Calculated properties

- Ge3TeSe2 (space group P3m1): HSE06+D3 net magnetization 0.00 Bohr magnetons per atom
- Zr(TeO3)2 (space group Pa-3): r²SCAN+rVV10 dn_avg/dP 24.48 10⁻³ per GPa, stress-optical constant C_max 15.2 per TPa, maximum acousto-optic figure of merit M2 for longitudinal waves 26.45 10⁻¹⁵ s³/kg, maximum Brillouin figure of merit n⁷p²/(ρv) 641.1 10⁻⁹ m² s/kg
- monoclinic magnesium antimonide (Mg3Sb2) (space group #12): DFT-r2SCAN E_f -0.50 eV per atom [lab value: Mg3Sb2 (P-3m1): formation enthalpy = -240 kJ/mol, or -0.49 eV/atom (298 K, thermochemical tables)]
- orthorhombic Rb2SnCl2F2 (space group #62): DD-r²SCANH with spin-orbit coupling Eg^dir − Eg (DD-r2SCANH) 0.09 eV
- tetragonal AgZn2BO4 (space group #121): DFT-r2SCAN lattice thermal conductivity along the a axis at 300 K from the Boltzmann transport equation with r2SCAN 7.32 W m⁻¹ K⁻¹, κ_lat,b (300 K, BTE, r2SCAN) 7.32 W m⁻¹ K⁻¹, c-axis phonon thermal conductivity κph at T = 300 K (Boltzmann transport equation, r²SCAN meta-GGA) 5.32 W m⁻¹ K⁻¹, MFP below which phonons contribute 50% of κ_lat at 300 K (r²SCAN, BTE) 42.4 nm, κL (avg., isotopically pure, 300 K, r2SCAN-BTE) 6.82 W m⁻¹ K⁻¹, Γ_4ph/Γ_total of heat-carrying phonons at 300 K (r2SCAN, BTE) 12.9 %
- orthorhombic Li2Ti3Pd2AgIn3 (space group #44): HSEsol net magnetization 0.00 Bohr magnetons per atom
- chalcopyrite BeGeAs2, (110) slab: DFT-r2SCAN ionization energy 5.26 eV
- trigonal titanium molybdenum carbide (Ti3Mo4C7) (space group #156): DFT-r2SCAN E_f -0.49 eV per atom
- tetragonal cesium zinc tin telluride (Cs2ZnSnTe4) (space group #121): r²SCAN+rVV10 lattice thermal conductivity along the a axis at 300 K from the Boltzmann transport equation with r2SCAN 0.79 W m⁻¹ K⁻¹, κ_lat,b (300 K, BTE, r2SCAN) 0.79 W m⁻¹ K⁻¹, c-axis phonon thermal conductivity κph at T = 300 K (Boltzmann transport equation, r²SCAN meta-GGA) 1.92 W m⁻¹ K⁻¹, MFP below which phonons contribute 50% of κ_lat at 300 K (r²SCAN, BTE) 12.5 nm, κL (avg., isotopically pure, 300 K, r2SCAN-BTE) 1.18 W m⁻¹ K⁻¹, Γ_4ph/Γ_total of heat-carrying phonons at 300 K (r2SCAN, BTE) 10.4 %
- tetragonal CuAl2AsSe2 (space group #119): DFT-HSE06 net magnetization 0.00 Bohr magnetons per atom
- ScGeTe (space group P4/nmm): DFT-r2SCAN shear elastic modulus 42 GPa, tensile modulus 103 GPa
- zinc-blende CuCl (space group #216): optB86b-vdW density 4.26 g/cm^3, signed distance to the hull of all other phases (positive above) 62 meV per atom [lab value: density = 4.14 g/cm³ (γ, zincblende)]
- spinel CdGa2O4 (space group #227), temperature: 300, bands: hse06, carriers: electrons, doping: 19: r²SCAN's bands fitted to HSE06's (with spin-orbit coupling) Eg used (HSE06+SOC) 3.40 eV
- orthorhombic Sc4GeAs3 (space group #65): DFT-r2SCAN volume per atom 20.6 Å³/atom
- rhombohedral intermetallic BaPt3 (space group #166), (01-18) slab: DFT-r2SCAN work function 2.96 eV
- tetragonal ordered AlAs0.2P0.8 (space group #82), carriers: electrons: a model fitted to full electron-phonon transport (PBEsol, on bands fitted to HSE06's) n-type PF_max (averaged over directions, model fitted to full electron-phonon matrix elements) 38 μW/(cm K²)
- trigonal calcium cadmium antimonide (CaCd2Sb2) (space group #164): G0W0 with spin-orbit coupling theoretical band gap 0.64 eV
- rhombohedral chromium vanadium oxide (CrVO3) (space group #161): r²SCAN+U shear elastic modulus 106 GPa, tensile modulus 275 GPa
- Tl2In10Sn3Te19 (space group C2): r²SCAN+rVV10 E_f -0.38 eV per atom
- hexagonal tantalum nitride (Ta5N6) (space group #193): the bands' velocities (r²SCAN, with PBEsol's spin-orbit correction) Drude plasma frequency from r2SCAN, SOC-corrected where applicable 2.92 eV
- monoclinic intermetallic FePd6 (space group #12): DFT-r2SCAN largest atom-resolved magnetic moment 3.59 μB, net magnetization 0.62 T, modulus of the electron spin polarization P(EF) 61 %
- rhombohedral thallium lead telluride (Tl2Pb2Te3) (space group #166): optB86b-vdW density 8.21 g/cm^3, signed distance to the hull of all other phases (positive above) 24 meV per atom
- monoclinic NaCa2Lu2AsSe2S2 (space group #12): r²SCAN+rVV10 volume per atom 23.2 Å³/atom
- orthorhombic barium lanthanum gallium oxide (BaLaGa3O7) (space group #35): DFT-r2SCAN lattice thermal conductivity along the a axis at 300 K from the Boltzmann transport equation with r2SCAN 1.97 W m⁻¹ K⁻¹, κ_lat,b (300 K, BTE, r2SCAN) 1.68 W m⁻¹ K⁻¹, c-axis phonon thermal conductivity κph at T = 300 K (Boltzmann transport equation, r²SCAN meta-GGA) 1.82 W m⁻¹ K⁻¹, MFP below which phonons contribute 50% of κ_lat at 300 K (r²SCAN, BTE) 17.6 nm, κL (avg., isotopically pure, 300 K, r2SCAN-BTE) 1.83 W m⁻¹ K⁻¹, Γ_4ph/Γ_total of heat-carrying phonons at 300 K (r2SCAN, BTE) 17.9 %
- monoclinic Li2SrPbV2O8 (space group #7): a fit to the RPA's screening (on r²SCAN's bands) inverse range of the dielectric screening 1.31 Å⁻¹
- YC (space group C2/m): vdW-DF3-opt2 density 4.72 g/cm^3, signed distance to the hull of all other phases (positive above) 85 meV per atom, N(EF) 0.66 per eV per atom
- tetragonal PbSn2Po3 (space group #139): r²SCAN+rVV10 shear elastic modulus 27 GPa, tensile modulus 68 GPa
- orthorhombic zinc beryllium telluride (ZnBe3Te4) (space group #31): DFT-r2SCAN shear elastic modulus 37 GPa, tensile modulus 91 GPa
- orthorhombic Mn2GeN3 (space group #36): DFT-r2SCAN largest atom-resolved magnetic moment 3.46 μB, net magnetization 0.00 T, modulus of the electron spin polarization P(EF) 0.00 %, energy advantage of parallel spin alignment over the best alternative arrangement -174 meV per magnetic atom
- PmPd6H (space group R-3): DFT-r2SCAN E_f -0.42 eV per atom
- Sm4MgRh (space group F-43m), (511) surface: DFT-r2SCAN surface formation energy 1.08 J m-2
- triclinic lithium tantalum oxide (Li8TaO6) (space group #2): DFT-r2SCAN largest atom-resolved magnetic moment 0.37 μB, net magnetization 0.00 T, energy advantage of parallel spin alignment over the best alternative arrangement -8 meV per magnetic atom